Simulation summary

1. MgMnO$_2$ (C2/m, #12), using the CdMnO$_2$ cell parameters: BLYP net moment 0.00 μB per atom
2. fluorite-type CoSi$_2$ (Fm-3m, #225), at 6 gigapascals: LDA density of states within about 0.2 eV of the Fermi level 0.337 states/eV per atom, mean Fermi velocity 7.600 10⁵ m/s
3. Pb3Sn2Se2Te3 (I4mm), +3% uniaxial strain along [110], other dimensions held: r²SCAN mean electron mass 0.46 electron masses
4. HfZrNb$_2$O$_8$ (Amm2, #38), under biaxial strain of +2% in the (001) plane, other dimensions fixed: r²SCAN energy relative to the unstrained cell 16.29 meV/atom, mean in-plane stress, positive in tension 11.99 GPa
5. Ta$_3$WSi$_8$ (Immm, #71): LDA (remark: doubtful: it includes the strain energy of another functional's geometry) energy of formation -0.49 eV per atom
6. V2AgF8 (P21/c): PBE+U largest spin moment on one atom 1.650 μB
7. Au$_5$Ag (P2/m, #10), under biaxial strain of +2.4% in the (001) plane, other dimensions fixed: GGA-PBE density of states within about 0.2 eV of the Fermi level 0.268 states/eV per atom, mean in-plane stress, positive in tension 5.539 GPa
8. Al5InAs3P3 (P1), +1.2% uniaxial strain along [100]: GGA-PBEsol longest distance from In to its first shell of neighbours 2.618 Å, mean transverse strain -0.313 %
9. ThAu$_2$ (P6/mmm, #191): GGA-PBEsol density of states within about 0.2 eV of the Fermi level 0.581 states/eV per atom, mean Fermi velocity 5.090 10⁵ m/s
10. Al$_2$SbCl (P-6m2, #187): rev-vdW-DF2 density 3.286 g/cm³, mean distance to the nearest neighbour 2.641 Å, lattice constant a 3.510 Å, lattice constant c 20.00 Å, mean distance from the Al site to its first shell of neighbours 2.671 Å
11. rutile TiO$_2$, under uniaxial strain of +1.5% in the [001] direction: WC energy relative to the unstrained cell 2.683 meV/atom, uniaxial stress, positive in tension 5.523 GPa
12. ScInN2 (R-3m): GGA-PBEsol energy of formation -0.93 eV per atom
13. Sn$_5$S$_3$Se$_7$ (Cm, #8): PBE+D3(BJ) shortest distance from Sn to its first shell of neighbours 2.592 Å, longest distance from Sn to its first shell of neighbours 2.731 Å
14. LaRu3Si2 (P6/mmm): CHGNet 0.3.0 (machine-learned potential) volume 16.9 Å³ per atom [measured: LaRu3Si2 (P63/m): volume 16.55 Å³/atom (diffraction)]
15. P$_2$Se$_3$, free-standing 2D crystal: GGA-PBE ionization potential 5.37 eV
16. SbSe$_3$ (P4/mmm, #123): r²SCAN lowest optical phonon at the zone centre (negative if imaginary) 42.95 cm⁻¹